{"formula": "Sc3GeN2", "sg": "#194", "xc": "DFT (PBEsol)", "near-Fermi-level density of states (DOS, window half-width ≈ 0.4 eV) [states/eV per atom]": 0.206}
{"formula": "MnTe5", "sg": "#65", "xc": "rMS-RPBEl", "remark": "not the ground state", "near-Fermi-level density of states (DOS, window half-width ≈ 0.2 eV) [states/eV per atom]": 0.319, "spin polarisation near the Fermi level [%]": 11.56, "maximum spin magnetic moment on a single atom [μB]": 4.040}
{"formula": "CoPt3", "sg": "#139", "xc": "DFT (PBEsol)", "magneto-crystalline anisotropy energy (MAE) per volume (positive values favour an easy axis) [MJ/m³]": 8.422, "orbital magnetic moment of the most magnetic element [μB]": 0.015, "Voigt-Reuss-Hill Poisson ratio ν_VRH": 0.329, "polycrystalline longitudinal sound velocity [km s⁻¹]": 4.609, "isotropic aggregate VS [km s⁻¹]": 2.329, "Debye temperature (elastic) [K]": 322.2, "lab value": "Co0.25Pt0.75 (alloy, disordered fcc, Fm-3m): magnetic anisotropy constant 0.25 MJ/m³ (perpendicular anisotropy energy, (111)-textured 200 Å-class film grown at 200 °C on Pt underlayer)"}
{"formula": "L12 CrPt3", "xc": "DFT (PBEsol)", "volume [Å^3/atom]": 14.4, "lab value": "volume 14.52 Å³/atom (diffraction)"}
{"formula": "In7GaN5As3", "sg": "#156", "xc": "DFT (r2SCAN)", "crystallographic density Dx [g/cm3]": 6.307, "mean nearest-neighbour distance [Å]": 2.217, "unit-cell edge length a [Å]": 3.763, "lattice constant c [Å]": 25.09, "average distance from the N site to its 4 nearest neighbors [Å]": 2.220}
{"formula": "PtGe2SSe2", "sg": "#156", "xc": "DFT (PBEsol)", "volume [Å^3/atom]": 19.0}
{"formula": "TiCuAl", "sg": "#74", "xc": "PBEsol+DMFT", "largest lasting magnetic moment of any d shell in the paramagnetic regime [μB]": 0.547, "maximum instantaneous local moment of a d shell [μB]": 1.722, "quasiparticle mass renormalization": 1.429}
{"formula": "MgC2", "sg": "P42/mnm", "case": "+1.5% biaxial strain in the (110) plane", "xc": "PET-MAD-S 1.6 (machine-learned potential)", "volume [Å^3/atom]": 13.2}